formula & symmetry & system & lab value & theory & remark & result \\
\hline
WZrS2Se2 & P3m1, trigonal & (0001) biaxial strain, ε = +0.8% & - & r2SCAN+rVV10 & - & lowest q = 0 optical phonon frequency ν_opt (minus sign if imaginary) 21.16 cm^-1 \\
CsK2I3 & P-3m1 & on the lattice of RbK2I3 & - & SCAN & - & computed minimum direct band gap 4.494 eV \\
Ta3Ti2CN4 & P-6m2, hexagonal & - & - & PET-OMat-S (machine-learned potential) & - & volume per atom 10.7 A^3/atom \\
NbWAsP & Imm2, orthorhombic & - & - & HSE & - & computed band-gap energy 0.00 eV \\
MgLaAg2Cu2 & P-3m1, trigonal & - & - & r²SCAN & - & E_form -0.13 eV per atom \\
Pb4Se2STe & Cmmm & - & - & HSE & - & computed band-gap energy 0.71 eV \\
AgBS2 & Cc, monoclinic & at a pressure of 4 GPa & - & GGA-PBEsol & - & volume per atom 17.0 A^3/atom \\
YCoSi & P4/nmm & - & - & GGA-PBEsol & - & elastic stiffness c13 84.75 GPa; elastic stiffness c33 108.1 GPa; elastic stiffness c44 63.86 GPa; highest spin magnetic moment among all atomic sites 0.037 Bohr magnetons; ν (Hill average) 0.273; speed of sound (longitudinal, polycrystalline) 5.482 km s⁻¹ \\
YC2 & P6/mmm & - & YC2 (I4/mmm): band gap = 0 eV (a metal, no gap) & WC & - & computed band-gap energy 0.00 eV \\
SrCuSn & P4/nmm, tetragonal & - & - & r²SCAN & - & room-temperature resistivity 30.3 uOhm cm \\
dinickel boride & I4/mcm, tetragonal & (001) plane strained biaxially by +2%, remaining dimensions unchanged & - & GGA-PBEsol & - & density of states within about 0.2 eV of the Fermi energy 0.661 states/eV per atom; total energy per atom referenced to zero strain 13.74 meV/atom; average in-plane normal stress (+ tensile, − compressive) 12.20 GPa \\
In3P2Sb & Cm, monoclinic & - & - & PET-MAD-S 1.6+D3(BJ) (machine-learned potential) & - & volume per atom 28.2 A^3/atom \\
Sr4Au6GaSi & Fmm2 & - & - & SCAN+rVV10 & - & E_form -0.84 eV per atom \\
HfZn2Ge & P4/mmm, tetragonal & - & - & GGA-PBEsol & - & compression modulus 116 GPa \\
Ag2In2Se3S & Pm, monoclinic & - & - & r²SCAN & - & volume per atom 27.5 A^3/atom \\
Ca3AlO4F & I4/mcm, tetragonal & - & - & r²SCAN & - & volume per atom 12.1 A^3/atom \\
CdInPS & R3m, rhombohedral & - & - & HISS & - & volume per atom 25.2 A^3/atom \\
GeS2O8 & C2/m & - & - & HSE06+D3 & doubtful: it relaxed to a cell whose proportions differ from the given one's by over 8% & computed band-gap energy 5.83 eV \\
W2Sn2SSe7 & P3m1 & - & - & vdW-DF-cx & doubtful: it includes the strain energy of another functional's geometry & E_form -0.26 eV per atom \\
CsLi2RhCl6 & R-3, rhombohedral & at a pressure of 6 GPa & - & GGA-PBEsol & without LO-TO splitting & highest Γ-point phonon frequency 396 cm^-1 \\
BaSr3SbBr5 & Imm2, orthorhombic & (010) plane strained biaxially by -2.4%, remaining dimensions unchanged & - & HSE & - & computed minimum direct band gap 1.957 eV \\
delafossite YCuO2 & R-3m, rhombohedral & (11-20) biaxial strain, ε = -2% & - & r²SCAN & without LO-TO splitting & highest Γ-point phonon frequency 711 cm^-1 \\
silver aluminium oxide & Pna21, orthorhombic & - & optical gap = 2.8 eV (give or take 0.1, at an unstated temperature, by diffuse reflectance, on a powder) & HSE & - & computed band-gap energy 2.39 eV \\
LiLuNiSn & F-43m, cubic & (001) biaxial strain, ε = +2% & - & r²SCAN & without LO-TO splitting & highest Γ-point phonon frequency 372 cm^-1 \\